Calculated properties

| crystal | symmetry | case | expt. | method | result |
|---|---|---|---|---|---|
| monoclinic Cu<sub>6</sub>Si<sub>2</sub>O<sub>7</sub> | P2/c | - | - | HSE06 | calculated smallest valence-to-conduction band gap at the same k-point 1.883 eV |
| orthorhombic CS<sub>2</sub> | Cmce | at p = 0.5 GPa | CS2 (Cmce): a = 6.344, b = 5.524, c = 8.997 Å (single crystal, 143 K, single-crystal X-ray diffraction, on the paper's own axes); CS2 (Cmce) at ambient pressure: density = 1.554 g/cm³ | HSE06+D3 | b-axis length 5.436 Å; crystallographic density D<sub>x</sub> 1.580 g/cc; mean nearest-neighbour distance 1.542 Å; minimum distance from C to its nearest neighbors 1.542 Å; d<sub>max</sub> from C to its first coordination shell 1.542 Å; relative change in volume ΔV/V<sub>0</sub> -9.607 % |
| orthorhombic La<sub>2</sub>Fe<sub>4</sub>RhB<sub>4</sub> | Fmmm | - | - | LDA | density of states N(E) averaged over approximately E<sub>F</sub> ± 0.4 eV 0.777 states/eV per atom; degree of spin polarisation around E<sub>F</sub> -37.77 %; maximum spin magnetic moment on a single atom 1.080 μB |
| orthorhombic CaMn<sub>2</sub>C<sub>2</sub> | Fddd | spin-unpolarized | - | r2SCAN | density of states N(E) averaged over approximately E<sub>F</sub> ± 0.2 eV 1.009 states/eV per atom |
| cubic ScNi<sub>2</sub>Cd | Fm-3m | - | - | HSE06 | calculated bandgap energy 0.0 eV |
| trigonal Ba<sub>3</sub>CaIr<sub>2</sub>O<sub>8</sub> | P-3m1 | - | - | PBEsol | magnetization M 0.0 μ_B/atom |
| monoclinic LaMoN<sub>3</sub> | P2<sub>1</sub>/m | ε<sub>biax</sub> = -1% in the (001) plane | - | HSE06 | lattice parameter along the a axis 5.727 Å; b-axis length 3.837 Å; unit cell dimension c 7.936 Å; crystallographic density D<sub>x</sub> 5.550 g/cc; mean nearest-neighbour distance 1.968 Å; minimum distance from La to its nearest neighbors 2.458 Å |
| Al3Cu2Ce | P6/mmm | - | - | HSE06 | magnetization M 0.2 μ_B/atom |
| trigonal Co<sub>7</sub>PtNi<sub>2</sub> | P3m1 | - | - | PBEsol+DMFT | largest long-lived d-shell local moment in the paramagnetic state 1.061 μB; max. d-shell μ<sub>inst</sub> 1.711 μB; quasiparticle mass enhancement 1/Z 2.441 |
| tetragonal TlTe | I4/mcm | with the lattice vectors of TlSe | - | r2SCAN | density of states N(E) averaged over approximately E<sub>F</sub> ± 0.2 eV 0.126 states/eV per atom |
| orthorhombic Ag<sub>2</sub>BiSbSe<sub>4</sub> | Cmme | - | - | PET-MAD-S 1.6 (machine-learned potential) | volume per atom 25 Å3/atom |
| monoclinic Ag<sub>2</sub>CuIn<sub>2</sub> | C2/m | - | - | PET-OMat-S (machine-learned potential) | volume per atom 19 Å3/atom |